DFT results

crystal & space group & case & experiment & theory & cell volume per atom [Å^3/atom] \\
\hline
CuPt-ordered Ga$_{0.5}$Al$_{0.5}$As & - & - & - & GFN1-xTB (tight binding) & 24 \\
tetragonal BiCoO$_3$ & P4mm, No. 99 & under an applied pressure of 6 GPa & - & PBEsol & 11 \\
phenacite-type Ge$_3$N$_4$ & - & +2% uniaxial deformation along [0001] & - & PET-MAD-S 1.6 (machine-learned potential) & 12 \\
O3-NaCoO2 & R-3m & +1.6% uniaxial strain along [1-100] & - & vdW-DF2 & 10 \\
Ba2ZrTaO6 & P4/mmm & - & - & MACE-MPA-0 (machine-learned potential) & 15 \\
WMo & Cmmm & +1.5% biaxial strain in the (010) plane & - & LDA & 16 \\
wurtzite ZnTe & - & - & volume 27.59 Å³/atom (diffraction) & PBEsol & 28 \\
monoclinic Cu$_2$ScAlO$_4$ & C2/m, No. 12 & -1% uniaxial deformation along [010] & - & PBEsol & 11 \\
trigonal HgS & P3$_1$21, No. 152 & under an applied pressure of 1 GPa & HgS (P3221) at ambient pressure: volume 23.55 Å³/atom (diffraction) & LDA & 20 \\
Fe3Co3Ni4 & P4mm & - & - & PBE & 11 \\
InS & Fm-3m & - & InS (Pnnm): volume 23.29 Å³/atom (diffraction) & PBEsol & 22 \\
orthorhombic GeSi$_5$ & Pmma, No. 51 & -2.4% uniaxial deformation along [010] & - & PBE & 21 \\
orthorhombic YSc$_2$In$_2$N$_5$ & Imm2, No. 44 & under biaxial strain of -0.8% in the (001) plane & - & PET-MAD-S 1.6 (machine-learned potential) & 12 \\
wurtzite GaN & P6$_3$mc, No. 186 & -0.5% uniaxial deformation along [0001] & unstrained GaN (P63mc): volume 11.52 Å³/atom (diffraction) & GFN1-xTB (tight binding) & 13 \\
PtWS2Te2 & P3m1 & - & - & rev-vdW-DF2 & 22 \\
4H-Ag & P63/mmc & - & volume 18.04 Å³/atom (diffraction) & LDA & 16 \\